Zr4C3O (Cmmm); DFT (r2SCAN); intrinsic resistivity at 300 K 17.0 micro-ohm cm
Co2FeGa (Fm-3m); DFT (PBEsol); intrinsic resistivity at 300 K 6.1 micro-ohm cm [observed: resistivity 20 μΩ cm (polycrystal, 295 K, DC four-terminal)]
Hf3Se2 (I4/mmm); DFT (r2SCAN); intrinsic resistivity at 300 K 28.0 micro-ohm cm
BaSn3 intermetallic (P63/mmc, no. 194); DFT (r2SCAN); intrinsic resistivity at 300 K 42.0 micro-ohm cm [observed: resistivity 200 μΩ cm (single crystal, 300 K, four-probe)]
LaAg2 intermetallic (Imma, no. 74); DFT (r2SCAN); intrinsic resistivity at 300 K 45.0 micro-ohm cm
Zr6PtSb2 (zirconium platinum antimonide) (P-62m, no. 189); DFT (r2SCAN); intrinsic resistivity at 300 K 48.0 micro-ohm cm
B19 PtMo; DFT (r2SCAN); intrinsic resistivity at 300 K 18.0 micro-ohm cm
ZrGe2 (zirconium germanide) (Cmcm, no. 63); DFT (r2SCAN); intrinsic resistivity at 300 K 27.0 micro-ohm cm [observed: resistivity 126 μΩ cm (orthorhombic)]
Dy3Cu4Ge4 (dysprosium copper germanide) (Immm, no. 71); DFT (r2SCAN); intrinsic resistivity at 300 K 21.0 micro-ohm cm
Ba2Bi intermetallic (I4/mmm, no. 139); PBEsol with spin–orbit coupling; intrinsic resistivity at 300 K 190.0 micro-ohm cm
Pd5HgAs (palladium mercury arsenide) (P4/mmm, no. 123); PBEsol with spin–orbit coupling; intrinsic resistivity at 300 K 9.1 micro-ohm cm
Hf5MnZn4 (P4/mmm); PBEsol with spin–orbit coupling; intrinsic resistivity at 300 K 41.0 micro-ohm cm
YNiIn (P-62m); DFT (r2SCAN); intrinsic resistivity at 300 K 47.0 micro-ohm cm
C1b SnAuMn; DFT (PBEsol); intrinsic resistivity at 300 K 11.0 micro-ohm cm
NiGaSn intermetallic (F-43m, no. 216); DFT (r2SCAN); intrinsic resistivity at 300 K 7.1 micro-ohm cm
TiNiIrZn (I-4m2); DFT (r2SCAN); intrinsic resistivity at 300 K 12.0 micro-ohm cm
YbIn2 intermetallic (P63/mmc, no. 194); DFT (r2SCAN); intrinsic resistivity at 300 K 20.0 micro-ohm cm
GdPt3 intermetallic (Pm-3m, no. 221); DFT (PBEsol); intrinsic resistivity at 300 K 14.0 micro-ohm cm
SrAu2Ga2 intermetallic (P4/nmm, no. 129); PBEsol with spin–orbit coupling; intrinsic resistivity at 300 K 35.0 micro-ohm cm
Ti6CN5 (C2/m); DFT (r2SCAN); intrinsic resistivity at 300 K 20.0 micro-ohm cm
shandite-type Tl2Pd3S2; PBEsol with spin–orbit coupling; intrinsic resistivity at 300 K 62.0 micro-ohm cm
Hf2N (hafnium nitride) (P-3m1, no. 164); PBEsol with spin–orbit coupling; intrinsic resistivity at 300 K 43.0 micro-ohm cm
BiCu3Se4 (I-42m); PBEsol with spin–orbit coupling; intrinsic resistivity at 300 K 90.0 micro-ohm cm
ZrNb3C4 (R-3m); DFT (r2SCAN); intrinsic resistivity at 300 K 35.0 micro-ohm cm